DFT results

formula; symmetry; system; theory; remark; result; experimental value
LiGaS₂; P3̄m1, #164; Br-on-S substitution (BrS), substituted fraction x = 1/18; PBEsol; -; "lattice constant a 3.531 Å; lattice parameter c 6.082 Å; mean dopant–neighbour distance over the 6 closest atoms 2.732 Å; lattice volume change on a per-atom basis 1.916 %"; -
Nb3Se2S4; P1; sheet, 1 layer; PBE; -; DOS near EF (about ±0.2 eV) 0.853 states/eV per atom; -
ZrTa4C5; R-3m; -; PBEsol; -; "lattice constant a 3.170 Å; lattice parameter c 38.86 Å"; -
Ge₃N₄; I4̄3d, #220; neutral N self-interstitial (Nᵢ), 28-atom simulation cell; PBE+D3; -; "total spin moment per cell 1 μB; maximum spin magnetic moment on a single atom 0.305 μB"; -
Cd2Zn2SeTe3; Pmm2; -; PET-OMAD-S+D3(BJ) (machine-learned potential); -; "G_VRH 17.67 GPa; Hill Young's modulus EH 47.62 GPa"; -
rock-salt ScN; Fm3̄m, #225; (110)-oriented surface, 4.7 Å thick; LDA; doubtful: it includes the strain energy of another functional's geometry; surface energy γ 3.44 J/m²; -
K2PtCl4; P4/mmm; neutral K vacancy, 28-atom cell; PBEsol; -; "total spin moment per cell 0.999 μB; maximum spin magnetic moment on a single atom 0.147 μB"; -
ordered Hf₀.₇₅Zr₀.₂₅N; R3̄m, #166; (112̄0)-oriented surface, 4.8 Å thick; PET-MAD-S 1.6 (machine-learned potential); -; surface energy γ 2.94 J/m²; -
α-WB; I4₁/amd, #141; -; PBE; -; cell volume per atom 10.5 Å³ per atom; volume = 10.27 Å³/atom (diffraction)
In₂GaSe₂S; Cm, #8; two-dimensional (2D) nanosheet, 1L; PBE+D3(BJ); -; energy of cleavage 0.30 J/m²; -
ordered PbHf₀.₅Ti₀.₅O₃; I4mm, #107; -; PBE; -; cell volume per atom 13.7 Å³ per atom; -
ZnSiN₂; P3m1, #156; (112̄0)-oriented surface, 9.1 Å thick; PBEsol; -; CBM depth below vacuum 4.08 eV; -
1T-SnSe₂; P3̄m1, #164; two-dimensional (2D) nanosheet, thickness of 2 layers; vdW-DF-cx; -; calculated Eg 0.60 eV; bulk SnSe2 (P-3m1): band gap = 1.02 eV
ordered Sn₀.₂₅Si₀.₂₅Ge₀.₅; R3m, #160; (112̄0)-oriented surface, H-terminated 8.2 Å slab; PBEsol; -; "film thickness t between the outermost non-hydrogen atom centers 6.414 Å; shortest distance between non-H atoms 2.397 Å"; -
InSbSe₃; -; P-on-Se substitution (PSe) (next to 3 Sb) in a sheet, doped with 16.7% phosphorus; r2SCAN+D3(BJ); doubtful; workfunction 6.17 eV; -
AuSb₂; Pa3̄, #205; (001)-oriented surface, 10.0 Å thick; r2SCAN+rVV10; -; workfunction 4.40 eV; -
AlTaO₄; Pbcn, #60; -; PBEsol; -; cell volume per atom 10.0 Å³ per atom; volume = 10.06 Å³/atom (diffraction)
AgHF₂; R3̄m, #166; (101̄0)-oriented surface, 8.9 Å thick; PBE; -; "film thickness measured between the outermost atomic centers 7.674 Å; minimum nearest-neighbour distance 1.025 Å"; -
Al₆Sb₅As; P31m, #157; -; PBE; doubtful: it includes the strain energy of another functional's geometry; energy of mixing ΔE_mix (reference states: AlSb and AlAs, both in space group P63mc) 10.10 meV atom⁻¹; -
Co2Pd; P-3m1; Zn substituting for Co, 12.5% Zn; PBE; -; "lattice constant a 2.651 Å; lattice parameter c 6.314 Å; mean dopant–neighbour distance over the 12 closest atoms 2.624 Å; lattice volume change on a per-atom basis 1.911 %"; -
ordered Hf₀.₂₅Ti₀.₇₅N; C2/m, #12; -; PBEsol; -; "lattice constant a 10.03 Å; lattice parameter b 3.035 Å; lattice parameter c 5.270 Å; ∠(a, c) of the conventional cell 99.91 °"; -
TiSn2O6; C2; -; TPSS; doubtful: it includes the strain energy of another functional's geometry; formation energy from the elements -2.08 eV atom⁻¹; -
chalcopyrite CdSnAs₂; -; (110)-oriented surface, 8.7 Å thick; HSE06+D3(BJ); -; ionization energy 5.32 eV; -
Li₃Sb; Pm3̄m, #221; neutral Li-on-Sb antisite defect (LiSb), Li-rich limit, 32-atom supercell; r²SCAN; -; E_f -1.75 eV; -
Ga₂AlNP₂; Imm2, #44; -; PBE; -; "lattice constant a 3.643 Å; lattice parameter b 3.706 Å; lattice parameter c 15.22 Å; D_calc 3.917 g/cc; mean nearest-neighbour distance 2.183 Å; minimum nearest-neighbour distance 2.010 Å"; -
W₃Au₅; Im3̄m, #229; -; PBE; -; "DOS near EF (about ±0.4 eV) 1.084 states/eV per atom; highest phonon frequency at q = 0 for the cell used in the calculation 157.5 cm^-1"; -
CeAgSb₂; P4/nmm, #129; (100)-oriented surface, 4.4 Å thick; r²SCAN; -; workfunction 4.22 eV; -
hexagonal Na₃Bi; P6₃/mmc, #194; -; LDA; -; formation energy from the elements -0.43 eV atom⁻¹; formation enthalpy = -45.5 kcal/mol (hexagonal, 298 K)
PdNiGe₂; Pmn2₁, #31; -; PET-OMat-S (machine-learned potential); -; softest optical mode frequency at q = 0 (negative if unstable) 82.49 cm^-1; -
Mo2Fe; Fmmm; -; PBE; doubtful; magnetic moment per atom 0.69 μB per atom; -
rhombohedral KNbO₃; R3m, #160; Ir-on-Nb substitution (IrNb), substituted fraction x = 1/9; PBEsol; -; "lattice constant a 5.624 Å; lattice parameter c 6.889 Å; mean dopant–neighbour distance over the 6 closest atoms 1.957 Å; lattice volume change on a per-atom basis -2.028 %"; -
orthorhombic PtSi; Pnma, #62; (100)-oriented surface, 11.3 Å thick; optB88-vdW; -; DOS near EF (about ±0.2 eV) 0.293 states/eV per atom; -